{"compound": "monoclinic Br4Tl2Zn", "space_group": "P21/m", "method": "r2SCAN+rVV10", "bulk modulus K [GPa]": 17}
{"compound": "CsAg2TaS4", "space_group": "Ama2", "method": "r2SCAN+rVV10", "density [g/cm³]": 4.85, "formation energy with respect to competing phases [meV per atom]": -1, "E_coh [eV atom⁻¹]": 4.38}
{"compound": "LaFeNi2", "space_group": "C2/m", "method": "r2SCAN", "density [g/cm³]": 8.17, "formation energy with respect to competing phases [meV per atom]": 118, "E_coh [eV atom⁻¹]": 4.57, "density of states at the Fermi energy [per eV per atom]": 0.69}
{"compound": "BaSrHg2O4", "space_group": "C2/m", "method": "HSEsol", "computed E_gap [eV]": 3.9}
{"compound": "Na8La2O7", "space_group": "R-3m", "method": "r2SCAN", "magnetic moment [μB per atom]": 0.0}
{"compound": "triclinic Fe3O12PdSm4", "space_group": "P-1", "method": "r2SCAN", "maximum spin polarization of the current over all directions [%]": 0.0, "maximum altermagnetic spin splitting [eV]": 0.00, "mean altermagnetic spin-splitting energy ⟨ΔE⟩ [eV]": 0.000}
{"compound": "hexagonal silicon pyrophosphate (SiP2O7)", "space_group": "P63/m", "method": "PBE", "heat of formation [eV atom⁻¹]": -2.3}
{"compound": "NiMnSe2", "space_group": "R-3m", "method": "r2SCAN", "maximum local moment m_max [Bohr magnetons]": 4.26, "spontaneous magnetization [T]": 0.49, "absolute value of the spin polarization at EF [%]": 99, "energetic preference for ferromagnetism over the lowest-lying alternative ordering [meV per magnetic atom]": 8}
{"compound": "orthorhombic Gd2S4Se4Sr5", "space_group": "Cmmm", "method": "PBE", "density [g/cm³]": 4.50, "formation energy with respect to competing phases [meV per atom]": 55, "E_coh [eV atom⁻¹]": 4.59}
{"compound": "La4Co2O9", "space_group": "P2", "method": "r2SCAN+U", "heat of formation [eV atom⁻¹]": -2.9}
{"compound": "rock-salt SrTe", "space_group": "Fm-3m", "method": "HSE06", "computed smallest valence-to-conduction band separation at the same k-point [eV]": 3.29, "measured": "smallest direct gap = 3.6 eV (optical spectroscopy)"}
{"compound": "monoclinic BCrO7V", "space_group": "P21", "method": "PBE", "heat of formation [eV atom⁻¹]": -2.1}